CsKScBiS4 in P2/m by r2SCAN -> total (electronic + ionic) dielectric constant 21.1
Mg-Ga-Bi compound MgGaBi in No. 216 by PBEsol (remark: doubtful: the gap is so narrow that the bands may be inverted) -> hole conductivity effective mass (directional harmonic mean) 0.077 m_0
tetragonal lead(II) titanate by PET-OMAD-S (machine-learned potential) -> elastic constant C44 54.05 GPa, Poisson's ratio (Voigt–Reuss–Hill average) 0.262, longitudinal wave velocity of the polycrystalline aggregate 4.080 km/s, aggregate shear-wave velocity V_S 2.318 km/s, elastic-constant Debye temperature T_D 329.3 K; vs expt.: C44 65.1 GPa (Brillouin scattering), Poisson's ratio 0.2 (perovskite, ceramic, approximate), Debye temperature 337 K (polycrystal, calorimetric, specific heat)
Au2CdI4 in P-42m by PBEsol -> computed lowest direct band-gap energy E_dir 0.831 eV
InB3P2As2 in No. 156 by r2SCAN (remark: without LO-TO splitting) -> highest phonon wavenumber at q = 0 (without LO–TO splitting) 771 cm⁻¹
Ir2CdGa in P4/mmm by mBEEF -> mean density of states in a window of roughly ±0.2 eV centred on E_F 0.352 states/eV per atom, mean Fermi speed 7.071 10⁵ m/s
cerium tin oxide CeSnO4 in No. 123 by HISS -> volume 11.8 Å³/atom
Ti-Nb-W-Al compound TiNbWAl in No. 99, at 2.5 GPa by HISS+SOC -> mean density of states in a window of roughly ±0.2 eV centred on E_F 0.287 states/eV per atom, mean Fermi speed 3.991 10⁵ m/s
Nb-Mo compound NbMo4 in No. 2 by r2SCAN -> volume 16.1 Å³/atom
full-Heusler NbFe2Al in Fm-3m by LDA -> volume 12.2 Å³/atom
ordered Sc0.8In0.2N in No. 87 by r2SCAN+rVV10 -> computed energy gap 1.30 eV
ScNiCuAl in F-43m by MACE-MPA-0 (machine-learned potential) -> Voigt–Reuss–Hill shear modulus 47.00 GPa, Hill-averaged Young's modulus 123.7 GPa, elastic constant C11 156.1 GPa, elastic constant C12 90.29 GPa, elastic constant C44 59.73 GPa, Poisson's ratio (Voigt–Reuss–Hill average) 0.316